Computed values

β-silver molybdate | a learned potential, harmonic, on a structure that the potential relaxed and DFT didn't | lowest optical phonon at Γ (negative if imaginary) by a learned potential: 56 cm⁻¹ | highest phonon at Γ without the LO shift by a learned potential: 890 cm⁻¹ | lowest phonon among the waves that double the cell (negative if imaginary) by a learned potential: 26 cm⁻¹ | most imaginary phonon (negative, or 0 if there is none) by a learned potential: 0 cm⁻¹ | top of the phonon spectrum by a learned potential: 897 cm⁻¹ | mean phonon frequency by a learned potential: 290 cm⁻¹ [experimental value: highest zone-centre phonon = 872 cm⁻¹ (powder, 295 K, micro-Raman)]
CuY₂Ge₃ [Fmmm] | a learned potential, harmonic, on a structure that the potential relaxed and DFT didn't | lowest optical phonon at Γ (negative if imaginary) by a learned potential: 46 cm⁻¹ | highest phonon at Γ without the LO shift by a learned potential: 303 cm⁻¹ | lowest phonon among the waves that double the cell (negative if imaginary) by a learned potential: 53 cm⁻¹ | most imaginary phonon (negative, or 0 if there is none) by a learned potential: 0 cm⁻¹ | top of the phonon spectrum by a learned potential: 305 cm⁻¹ | mean phonon frequency by a learned potential: 158 cm⁻¹
Ga2SiS [I-42d] | a learned potential, harmonic, on a structure that the potential relaxed and DFT didn't | lowest optical phonon at Γ (negative if imaginary) by a learned potential: 83 cm⁻¹ | highest phonon at Γ without the LO shift by a learned potential: 418 cm⁻¹ | lowest phonon among the waves that double the cell (negative if imaginary) by a learned potential: 67 cm⁻¹ | most imaginary phonon (negative, or 0 if there is none) by a learned potential: 0 cm⁻¹ | top of the phonon spectrum by a learned potential: 425 cm⁻¹ | mean phonon frequency by a learned potential: 228 cm⁻¹
Ti3GeN2 [P63/mmc], element: Ge, at: M | a learned potential, harmonic, on a structure that the potential relaxed and DFT didn't | lowest optical phonon at Γ (negative if imaginary) by a learned potential: 86 cm⁻¹ | highest phonon at Γ without the LO shift by a learned potential: 567 cm⁻¹ | lowest phonon among the waves that double the cell (negative if imaginary) by a learned potential: 47 cm⁻¹ | most imaginary phonon (negative, or 0 if there is none) by a learned potential: 0 cm⁻¹ | top of the phonon spectrum by a learned potential: 591 cm⁻¹ | mean phonon frequency by a learned potential: 344 cm⁻¹